Calculated properties

formula	space group	case	method	remark	result	experiment
V<sub>3</sub>Ti<sub>3</sub>CN<sub>5</sub>	P3m1, trigonal	-	MACE-MPA-0 (machine-learned potential)	-	bulk modulus 271 GPa	-
Ni<sub>3</sub>ScSi<sub>2</sub>	P6/mmm, hexagonal	-	MACE-MPA-0 (machine-learned potential)	-	elastic stiffness coefficient c<sub>44</sub> 96.14 GPa; Voigt-Reuss-Hill Poisson ratio ν<sub>VRH</sub> 0.232; longitudinal sound speed in the polycrystalline material 6.830 km s⁻¹; speed of sound (shear waves, polycrystal) 4.033 km s⁻¹; θ<sub>D</sub> from elastic constants 562.7 K	-
Mg2Al2MnS6	C2/m	-	r²SCAN	-	average volume per atom 17.9 Å3/atom	-
WCs<sub>2</sub>Br<sub>4</sub>I<sub>2</sub>	I4/mmm, tetragonal	-	rSCAN	doubtful: it includes the strain energy of another functional's geometry	enthalpy of formation -1.19 eV per atom	-
Ag<sub>2</sub>SbOF<sub>5</sub>	Imm2, orthorhombic	-	GGA-PBEsol	doubtful: two programs disagree under PBEsol	average volume per atom 18.7 Å3/atom	-
Zr<sub>5</sub>Hf<sub>2</sub>C<sub>3</sub>N<sub>4</sub>	R3m, rhombohedral	at 4 GPa	BEEF-vdW	-	theoretical electronic band gap 0.00 eV	-
langasite-type SnGa<sub>5</sub>La<sub>3</sub>O<sub>14</sub>	-	-1% biaxial strain in the (0001) plane	GGA-PBEsol	-	average volume per atom 13.0 Å3/atom	unstrained SnGa5La3O14 (P321): volume 13.19 Å³/atom (diffraction)
1T-PtSe2	P-3m1	-	r²SCAN+D3(BJ)	-	a-axis length 3.733 Å; length of lattice vector c 5.205 Å; density 9.334 g/cm3; average nearest-neighbor distance ⟨d<sub>NN</sub>⟩ 2.514 Å; minimum distance from Se to its nearest neighbors 2.514 Å; d<sub>max</sub> from Se to its first coordination shell 2.514 Å	a = 3.732, c = 5.072 Å (CdI2 type), density 9.53 g/cm³
Ni<sub>2</sub>FeTa	P4/mmm, tetragonal	-	GGA-PBEsol	-	density of states N(E) averaged over approximately E<sub>F</sub> ± 0.2 eV 0.903 states/eV per atom; mean Fermi velocity ⟨v<sub>F</sub>⟩ 1.839 10⁵ m/s; electron spin polarization in an energy window around E<sub>F</sub> -71.74 %; Hill shear modulus 119.6 GPa; isotropic Young's modulus in the Voigt–Reuss–Hill (VRH) scheme 308.4 GPa; elastic stiffness coefficient c<sub>11</sub> 333.4 GPa	-
Mn<sub>4</sub>V<sub>2</sub>GeSi	P4/mmm, tetragonal	-	r²SCAN	-	theoretical electronic band gap 0.00 eV	-
La<sub>2</sub>S<sub>2</sub>Se	R-3m, rhombohedral	-	r²SCAN+D3(BJ)	-	bulk modulus 29 GPa	-
IrFe<sub>6</sub>Si	R-3m, rhombohedral	-	r²SCAN	doubtful: two programs disagree under PBEsol	density of states N(E) averaged over approximately E<sub>F</sub> ± 0.2 eV 0.626 states/eV per atom; electron spin polarization in an energy window around E<sub>F</sub> -36.82 %	-
SnGa<sub>2</sub>Pd<sub>3</sub>Sr<sub>3</sub>	Amm2, orthorhombic	-	r²SCAN	-	a-axis length 4.342 Å; unit cell dimension b 12.54 Å; length of lattice vector c 7.769 Å; density 6.595 g/cm3; average nearest-neighbor distance ⟨d<sub>NN</sub>⟩ 2.818 Å	-
HfCr4Al3	P4/mmm	-	PBEsol+DMFT	-	maximum PM-phase persistent d-shell moment 2.786 μB; maximum short-time (τ = 0) d-shell moment 3.205 μB	-
Zn<sub>3</sub>Hg<sub>3</sub>Se<sub>4</sub>Te<sub>2</sub>	Cm, monoclinic	-1.6% biaxial strain in the (100) plane	SG4	-	strain energy per atom 3.093 meV atom⁻¹; avg. in-plane stress (+ = tension) -1.091 GPa	-
Cu<sub>2</sub>GeSe<sub>3</sub> (copper germanium selenide)	Cmc2<sub>1</sub>, orthorhombic	-	r²SCAN	-	average volume per atom 21.6 Å3/atom	Cu2GeSe3 (Cc): volume 21.48 Å³/atom (293 K, diffraction)